Simulation summary

| crystal | symmetry | case | method | remark | result | lab value |
|---|---|---|---|---|---|---|
| HfMoN<sub>2</sub> | P-6m2, No. 187 | (11-20) facet, slab thickness = 7.4 Å | GGA-PBEsol | - | surface energy per unit area 1.74 J m⁻² | - |
| MoReS<sub>4</sub> | Cm, No. 8 | free-standing 2D crystal, N = 2 layers | PBE+D3(BJ) | - | mean nearest-neighbour distance 2.387 Å; distance between the outermost atomic planes 9.319 Å; mean interlayer distance 6.028 Å | - |
| Al<sub>5</sub>AsGaP<sub>5</sub> | Pmm2, No. 25 | neutral point defect P<sub>Al</sub> (next to 4 P), simulation box of 24 atoms | GGA-PBE | - | maximum site-projected spin moment 0.011 Bohr magnetons | - |
| Au<sub>2</sub>CuPt<sub>3</sub> | - | (100)-oriented film, ca. 9 Å thick, in the ordered crystal's own setting, outermost Au sites occupied by Ag | revPBE | - | work function Φ 4.37 eV | - |
| In4AlPAs4 | R3m | - | GGA-PBE | without LO-TO splitting | top zone-centre optical mode 343 1/cm | - |
| F<sub>2</sub>Sn | P4<sub>1</sub>2<sub>1</sub>2, No. 92 | point defect Ga<sub>Sn</sub>, 1 out of 8 | HSE06@PBE | - | calculated energy separation between the highest filled and lowest empty states 1.737 eV; net magnetic moment of the simulation cell (spin only) 1 Bohr magnetons; maximum site-projected spin moment 0.342 Bohr magnetons | - |
| WMoS3Te | P3m1 | neutral S vacancy (site 1 of 3), 24-atom cell, from the pure elements | r²SCAN | doubtful: it includes the strain energy of another functional's geometry | E<sub>f</sub> 3.21 eV | - |
| wurtzite BP | P6<sub>3</sub>mc, No. 186 | (10-10) facet, slab thickness = 8.3 Å | DFT-LDA | doubtful: it includes the strain energy of another functional's geometry | surface energy per unit area 1.76 J m⁻² | - |
| Ta2NbN3 | P-6 | - | GGA-PBE | - | lattice constant a 5.232 Å; lattice constant c 2.923 Å | - |
| ordered NbS<sub>0.5</sub>Se<sub>1.5</sub> | P-6m2, No. 187 | - | PBE+D3(BJ) | doubtful | near-Fermi-level density of states (DOS, window half-width ≈ 0.4 eV) 0.715 states/eV per atom | - |
| CdHgSeTe | R3m, No. 160 | (11-20) facet, slab thickness = 6.7 Å | AM05 | - | surface energy per unit area 0.25 J m⁻² | - |
| ordered KBr<sub>0.75</sub>Cl<sub>0.25</sub> | Im-3m, No. 229 | - | r²SCAN | - | volume 30.3 Å³ per atom | - |
| Cu<sub>5</sub>Ni<sub>2</sub> | R-3m, No. 166 | - | EAM (force field) | - | elastic constant C<sub>44</sub> 48.91 GPa | - |
| chalcopyrite P<sub>2</sub>SiZn | I-42d, No. 122 | (110) facet, slab thickness = 13.4 Å | PW91 | - | calculated electronic band gap 0.91 eV | bulk P2SiZn (chalcopyrite, I-42d): band gap = 2.1 eV |
| CoNiSi<sub>2</sub> | Pmm2, No. 25 | (110) facet, slab thickness = 8.7 Å | r²SCAN | - | work function Φ 4.95 eV | - |
| LiSc<sub>3</sub> | Immm, No. 71 | - | GGA-PBEsol | - | volume 21.8 Å³ per atom | - |
| ordered Ga<sub>0.6</sub>Al<sub>0.4</sub>As | R3m, No. 160 | (11-20) facet, slab thickness = 4.1 Å | GGA-PBE | - | surface energy per unit area 0.49 J m⁻² | - |
| 1T-PtSSe | - | - | DFT-LDA | doubtful: it includes the strain energy of another functional's geometry | formation energy -0.47 eV per atom | - |
| Co<sub>3</sub>Ru | P6<sub>3</sub>/mmc, No. 194 | (0001) facet, slab thickness = 6.0 Å | GGA-PBEsol | - | mean nearest-neighbour distance 2.427 Å; vertical distance between the film's topmost and bottommost nuclei 3.922 Å; shortest interatomic distance d<sub>min</sub> 2.418 Å | - |
| AuLiO | I4/mmm, No. 139 | (100) facet, slab thickness = 9.2 Å | r²SCAN+SOC | doubtful: it includes the strain energy of another functional's geometry | surface energy per unit area 1.88 J m⁻² | - |
| PtSn4 | Ccce | (001) surface, 9.6 Å film | GGA-PBEsol | - | work function Φ 4.37 eV | PtSn4 (orthorhombic PtSn4, Ccce): work function = 4.7 eV (film, (010) face, photoemission secondary electron cut-off) |
| CaZrTe3 | Pnma | - | PET-MAD-S 1.6 (machine-learned potential) | - | volume 31.2 Å³ per atom | - |
| 2H-Te<sub>2</sub>W | - | free-standing 2D crystal, N = 2 layers | DFT-LDA | - | E<sub>vac</sub> − E<sub>CBM</sub> 3.72 eV | - |
| ordered Hf<sub>0.5</sub>Zr<sub>0.5</sub>O<sub>2</sub> | Pmmn, No. 59 | (010) facet, slab thickness = 3.6 Å | HSE06@PBE | - | IP 7.41 eV | - |
| WSSe | R3m | neutral S vacancy, 36-atom cell | PBE+D3(BJ) | - | avg. 1NN radial relaxation around the defect (+ outward, − inward) -0.031 Å; largest atomic shift in the host crystal 0.096 Å | - |
| Ni2ZnGa | P4/mmm | (110) surface, 8.1 Å film | GGA-PBEsol | - | mean nearest-neighbour distance 2.419 Å; vertical distance between the film's topmost and bottommost nuclei 6.481 Å; shortest interatomic distance d<sub>min</sub> 2.356 Å | - |
| As<sub>3</sub>In<sub>4</sub>N | R3m, No. 160 | (11-20) facet, slab thickness = 4.1 Å | r²SCAN | - | E<sub>vac</sub> − E<sub>CBM</sub> 3.63 eV | - |
| Ga<sub>3</sub>In<sub>3</sub>S<sub>2</sub>Se<sub>4</sub> | - | free-standing 2D crystal | DFT-LDA | - | enthalpy of mixing from the two-dimensional end members In<sub>3</sub>Se<sub>2</sub>S and Ga<sub>3</sub>Se<sub>2</sub>S of the same structure type 18.31 meV/atom | - |
| ordered SrSe<sub>0.5</sub>S<sub>0.5</sub> | P4/mmm, No. 123 | - | GGA-PBE | - | calculated electronic band gap 2.35 eV | - |
| Ag5InSnSb | Pmm2 | - | GGA-PBEsol | - | lattice constant a 4.839 Å; cell parameter along the b axis 6.221 Å; lattice constant c 5.200 Å | - |
| double perovskite Ba<sub>2</sub>MgO<sub>6</sub>W | - | point defect Ta<sub>W</sub>, 1 out of 4 | GGA-PBE | - | lattice constant a 8.198 Å; ⟨d<sub>NN</sub>⟩ (dopant site, 6-fold coordination) 2.011 Å; relative variation of the volume per atom 0.842 % | - |
| bct Sn | I4/mmm, No. 139 | - | GGA-PBE | - | near-Fermi-level density of states (DOS, window half-width ≈ 0.4 eV) 0.549 states/eV per atom; Drude plasma energy ħω_p averaged over directions 10.86 eV; free-carrier plasma energy in the ab plane 10.98 eV; c-axis Drude plasma frequency 10.60 eV; directionally averaged resistivity–mean free path product 6.413 10⁻¹⁶ Ω m²; ρλ figure of merit for basal-plane transport 6.236 10⁻¹⁶ Ω m² | - |